r2SCAN+rVV10 predicts that CdZn₂S₃(110) surface (Cmc2₁) has a γ_surf of 0.61 J/m^2.

r2SCAN gives Ho₂Au₂In (P4/mbm) a bulk elastic modulus of 93 GPa.

the study of doping limits (r2SCAN, against HSE06's band edges) gives chalcopyrite CdSnP2 (I-42d) an E_CBM − E_pin for n-type doping of -0.38 eV, an E_pin(p-type) − E_VBM of 0.15 eV and a lower of the n-type and p-type doping limits of -0.38 eV.

r2SCAN+rVV10 predicts that RbYZnS3 (Cmcm) has an average volume per atom of 25.2 A^3/atom.

r2SCAN+rVV10 gives Ta₄Ni₃ (P6/mmm) a D_calc of 14.80 g/cm3, an energy above the lowest-energy combination of other phases of 60 meV/atom, an atomisation energy per atom of 7.09 eV atom⁻¹ and a D(EF) of 0.72 per eV per atom.

HSE06 gives InSiTe3 (P-31m) a calculated direct band gap of 1.26 eV and a calculated band gap with SOC of 0.81 eV.

r2SCAN predicts that Sc₄Co₃Cu (P4/mmm) has an average volume per atom of 15.9 A^3/atom.

r2SCAN predicts that MgPd₃ (I4/mmm) has an average volume per atom of 15.2 A^3/atom.

r2SCAN+rVV10, against HSE06's band edges predicts that a Hᵢ center in rock-salt PbSe (Fm3̄m) has a depth ΔE of the deepest defect level from the closer of Ec and Ev of 0.10 eV, a donor level below the CBM of 0.10 eV, a defect acceptor level above the valence band edge of 0.62 eV and a ΔE_form(H_i, q = +1) at the VBM of 1.35 eV.

r2SCAN predicts that the (100) surface of Ba8Sr8Ti15SnO48 (Imm2) (remark: perhaps lowered by a distortion) has a γ_surf of 1.48 J/m^2.

r2SCAN+rVV10 gives Ba₃In₂Sn₃ (Cmcm) a bulk elastic modulus of 34 GPa.

r2SCAN predicts that rock-salt LiBr has a formation energy from the elements of -1.74 eV atom⁻¹. In experiments on it, the formation enthalpy is -83.9 kcal/mol (NaCl type, 298 K).

PBEsol predicts that Nb₃AsTe₃(101̄0) surface (P6₃/m) has a WF of 4.74 eV.

r2SCAN+rVV10 predicts that LaBi3Se6 (P21/m) (remark: with most of the surface rearranged) has a weighted surface energy of the Wulff shape of 0.41 J/m^2, a surface area fraction of the dominant form on the equilibrium crystal shape of 32 %, a flatness of the Wulff construction of 1.09, a Wulff shape elongation of 1.5, a sphericity Ψ of the equilibrium particle shape of 0.877 and an energy of formation for a particle 5 nanometres in size of -0.791 eV atom⁻¹.

r2SCAN gives InAl4Sb5 (Imm2) an elastic shear modulus of 30 GPa and a Young modulus of 76 GPa.

r2SCAN predicts that a Gaᵢ center in Zr₃Ta₂C₅ (R3̄m) (remark: with one C atom pushed out of its site, with the framework broken) has a binding energy (BE) of one additional Ga atom of -6.48 eV.

r2SCAN0 gives Hf₇TiO₁₆ (P1) (non-spin-polarized) an average volume per atom of 11.2 A^3/atom.

r2SCAN predicts that SrO₃(100) surface (Aea2) has a CH₄ adsorption energy ΔE_ads in the molecular state from r2SCAN of -0.18 eV.

r2SCAN gives As₂TeSe₂(010) surface (P2₁/c) (remark: on (010), C next to As, H to Se) a ΔE‡_diss from CH₄(g) (r²SCAN) of 2.707 eV, a r2SCAN activation energy for dissociation of adsorbed CH₄ of 2.79 eV, a transition-state energy ETS for dissociative adsorption of CH₄ (r²SCAN) of 2.71 eV and a final-state energy for CH₄ dissociation onto adjacent sites (r2SCAN) of 1.58 eV.

r2SCAN predicts that BeGa₂S₄ (I4̄) has a donor level depth EC − ED (hydrogenic model) of 82.7 meV, a hydrogenic donor radius of 10.3 Å and a static dielectric constant for point-charge screening of 8.4.

r2SCAN gives K₂PdO₂ (Immm) a D_calc of 4.48 g/cm3, an energy above the lowest-energy combination of other phases of -75 meV/atom and an atomisation energy per atom of 3.48 eV atom⁻¹. In the lab, it shows a density of 4.436 g/cm³ (X-ray density, X-ray diffraction).

r2SCAN predicts that CaAgGe (P-62m) has an elastic shear modulus of 34 GPa and a Young modulus of 87 GPa.

HSE06 gives InP₃O₉ (P1̄) a calculated band gap of 6.80 eV. Experiment gives InP3O9 (phase not stated) a band gap of 5.6 eV.

r2SCAN predicts that Sc₂Ir₅AlB₂ (P4/mbm) has a bulk elastic modulus of 249 GPa.

r2SCAN gives Sc₂NiGe(012) surface (P2₁/m) (non-spin-polarized) a γ_surf of 1.33 J/m^2.

HSE06 predicts that double perovskite Sr₂CaTeO₆ has an average volume per atom of 13.9 A^3/atom. As measured, Sr2CaTeO6 (P21/c) has a volume of 13.91 Å³/atom (diffraction).

PBEsol predicts that Ni₅Si₂ (Cccm) has a bulk elastic modulus of 222 GPa.

HSE06 predicts that Zn32Ta15AsO72 (P3) has a calculated band gap with SOC of 4.75 eV.

r2SCAN gives orthorhombic perovskite ErAlO₃(100) surface a γ_surf of 1.76 J/m^2.

r2SCAN predicts that CaCu₂Sn₂(103) surface (P4/nmm) has a γ_surf of 0.85 J/m^2.

r2SCAN+rVV10 gives K3P (P63/mmc) a formation energy from the elements of -0.36 eV atom⁻¹.

HSE06 predicts that Cu₂GaBSe₄ (I4̄) has a net magnetization of 0.00 μ_B/atom.